Computed values

formula  symmetry  system  method  result  experiment
Ba$_{2}$InAsO$_{6}$  Fm-3m  -  r²SCAN  shear elastic modulus 96 GPa; Young's modulus E 239 GPa  -
AlGe3O8  Cmmm  -  r2SCAN+rVV10  plasma frequency ω$_{p}$ along a 2.01 eV; plasma frequency along the b axis 1.98 eV; plasma frequency ω$_{p}$ along c 1.37 eV; maximum plasma frequency over all directions 2.01 eV  -
Ga$_{2}$Sn  I4$_{1}$/amd  -  r²SCAN  volume 21.5 Å³ per atom  -
galenobismutite (PbBi$_{2}$S$_{4}$)  -  -  HSE  volume 26.2 Å³ per atom  volume = 24.86 Å³/atom (diffraction)
beta-tantalum  P4$_{2}$/mnm  (111) surface plane  r²SCAN  surface energy per unit area 2.83 J m⁻²  Ta (Im-3m): mean surface energy = 2.5 J/m² (solid-vapor, at the melting point)
Cs$_{4}$CdGa$_{12}$Sb$_{6}$P$_{4}$  R-3  -  HSE  calculated min. direct gap 0.23 eV  -
Pm7Mn9O28  Cm  -  r2SCAN+U  E$_{f}$ -2.69 eV per atom  -
NbAs$_{2}$ (niobium diarsenide)  C2/m  -  r²SCAN  calculated density 7.38 g/cm³; formation energy ΔE$_{cp}$ relative to the most competing phases -80 meV/atom; cohesive energy per atom 4.67 eV per atom; density of states at the Fermi level 0.07 per eV per atom  density = 7.41 g/cm³ (monoclinic)
Zn2In2RhVO9  C2221  -  HSE  position of the strongest Raman peak (HSE06) 856 cm⁻¹; HSE06 Raman efficiency of the most intense line above 50 cm⁻¹ 673.7 10⁻⁹ per cm and steradian; total Raman scattering efficiency above 50 cm⁻¹ (HSE06, LO modes excluded) 1529.5 10⁻⁹ per cm and steradian; area of the most intense Raman band as a percentage of the total spectral area (HSE06) 44 %; HSE06 maximum zone-center phonon frequency without the non-analytical term correction 856 cm⁻¹  -
Rh$_{3}$InBi$_{2}$  P-6  -  rev-vdW-DF2  volume 20.9 Å³ per atom  -
alpha-ferric oxide  -  -  r²SCAN  bulk modulus 211 GPa  bulk modulus = 207 GPa (hematite, 298 K, adiabatic, polycrystalline average)
Be$_{2}$Ge$_{3}$O$_{8}$  Pmn2$_{1}$  temperature: 300  Boltzmann equation in the hybrid HSE06  average lattice thermal conductivity at 300 K from the Boltzmann transport equation (HSE06) 30.43 W/m-K; lattice contribution to the thermal conductivity at 300 K, minimized over direction (Boltzmann equation, HSE06 hybrid functional) 15.50 W/m-K; anisotropy factor κ$_{lat}$(max)/κ$_{lat}$(min) at T = 300 K from the BTE with the HSE06 hybrid functional 3.09; average phonon linewidth as a percentage of frequency at 300 K from a BTE calculation at the HSE06 level 0.80 %; coherence fraction κ$_{C}$/κ$_{L}$ at 300 K (HSE06, BTE) 2.00 %  -
ThAl4C4  I4/m  -  r²SCAN  volume 12.5 Å³ per atom  -
KAgTe  P6$_{3}$/mmc  -  r2SCAN+rVV10  magnetic moment per atom 0.00 μB/atom  -
LiCdGa$_{3}$As$_{4}$  P-43m  -  r2SCAN+rVV10  volume 22.0 Å³ per atom  -
C14H3F4  P-6  (0001) surface  r²SCAN  surface energy per unit area 0.18 J m⁻²  -